Sc₃AlN₄ [Pmmm] (ε_biax = +1.5% in the (100) plane) was studied in HSE03, where its computed band gap equals 1.16 eV.
Within r2SCAN+rVV10, Bi₅Sb₃Se₁₂ [Pm] is found to have a computed band gap of 1.08 eV.
Within PBE+SOC, cubic perovskite PbMoO₃ is found to have a computed band gap of 0.00 eV.
Within r2SCAN+rVV10, RuGa [Pnma] is found to have a computed band gap of 0.00 eV.
When BaSrTi2O6 (alloy, Pm-3m) is measured, the band gap is 3.46 eV (film, optical absorption edge). Within PBE0, BST 50/50 [Fm3̄m] (ε_biax = +4.5% in the (001) plane) is found to have a computed band gap of 3.68 eV.
Within HSE06@PBE, HfZr₃O₈ [P1] (under uniaxial strain of -1.5% in the [001] direction) is found to have a computed band gap of 5.60 eV.
In experiments on Ba2BiNbO6 (double perovskite, R-3), the band gap is 2.8 eV (film, 300 K, UV-vis-NIR absorption). Ba₂BiNbO₆ [P4/mmm] (P = 4 GPa) was studied in PW91, where its computed band gap equals 0.00 eV.
Within r²SCAN, SrCaAsCl [Pmmm] is found to have a computed band gap of 0.46 eV.
Experimentally, unstrained SnS1.25Se0.75 (alloy, P-3m1) has an optical gap of 1.71 eV (300 K, piezoreflectance). Sn₄S₅Se₃ [R3m] (under uniaxial strain of -1.5% in the [11̄00] direction) was studied in HSE06@PBE, where its computed band gap equals 1.25 eV.
Within GGA-PBEsol, Y₂AgGa [P4/mmm] (P = 3 GPa) is found to have a computed band gap of 0.00 eV.
Li₂NbBiO₆ [R3] was studied in HSE06@PBE, where its computed band gap equals 3.02 eV.
Within HSE06@PBE, Y₂InGaO₆ [P6̄m2] is found to have a computed band gap of 3.89 eV.
Experimentally, unstrained Y2O3 (bixbyite, Ia-3) has a band gap of 5.5 eV. Within HSE06@PBE, A-type yttrium(III) oxide (ε_biax = -0.5% in the (0001) plane) is found to have a computed band gap of 5.93 eV.
Within BLYP, a freestanding sheet of Sn₂VSe₆ is found to have a computed band gap of 0.00 eV.
HfNbO₄ [P4̄m2] (P = 5 GPa) was studied in r²SCAN, where its computed band gap equals 0.00 eV.
Within LAK, K₄AgAuBiSb [Cm] is found to have a computed band gap of 1.39 eV.
NbSnSe₂Te₂ [P2/m] was studied in r2SCAN+rVV10, where its computed band gap equals 0.00 eV.
Within PBE0, Sc₂InGaO₆ [R3] (R3 site ordering, fraction of unlike pairs = 12%) is found to have a computed band gap of 5.35 eV.
In experiments on KInSe2 (C2/c), the band gap is 2.71 eV (film, UV/visible spectroscopy). Within HSE06@PBE, KInSe₂ [I4̄2d] is found to have a computed band gap of 2.12 eV.
NbWN₂Cl₂ [Cm] (ε_biax = -1.2% in the (100) plane) was studied in vdW-DF-C09, where its computed band gap equals 0.00 eV.
CdZnCl₄ [I4̄] (ε_biax = -1% in the (100) plane) was studied in HSE06@PBE, where its computed band gap equals 5.00 eV.
Y₃Si₆N₁₁ [P4bm] (P = 9 GPa) was studied in DFT-LDA, where its computed band gap equals 2.92 eV.
A sheet of SnSSe (-0.8% biaxial strain in its plane) was studied in HSE, where its computed band gap equals 1.67 eV.
When SnS2 (P-3m1) is measured, the band gap is 2.3 eV (hexagonal). Within GW (G0W0 from PBE), 2H-stannic sulfide [P3̄m1] is found to have a computed band gap of 2.12 eV.
As measured, Th2Al (I4/mcm) has a band gap of 0 eV (C16 (Al2Cu type), a metal, no gap). Within rev-vdW-DF2, Th₂Al [I4/mcm] is found to have a computed band gap of 0.00 eV.
Within PBE+D3, CdSr₃F₈ [C2/m] is found to have a computed band gap of 4.83 eV.
Experimentally, unstrained Li2ZrO3 (C2/c) has a smallest direct gap of 5.5 eV (powder, UV-vis diffuse reflectance). m-lithium zirconium oxide (ε_biax = +1.5% in the (001) plane) was studied in GGA-PBE, where its computed band gap equals 3.92 eV.
Within HSEsol, InGaPAs [I2₁2₁2₁] is found to have a computed band gap of 0.99 eV.
Experiment gives SrSnO3 (Pnma) a band gap of 4.16 eV. Within GGA-PBE, SrSnO3 [P3m1] is found to have a computed band gap of 0.39 eV.
Within HSE06@PBE, Sb2STe2 [R3m] (remark: doubtful: the k-points may have missed a band edge, or a crossing of bands) is found to have a computed band gap of 0.64 eV.
CaFeCoBi2 [I-4m2] was studied in GGA-PBEsol, where its computed band gap equals 0.00 eV.
Within HSE, InPbAsI₂ [P6̄m2] is found to have a computed band gap of 0.00 eV.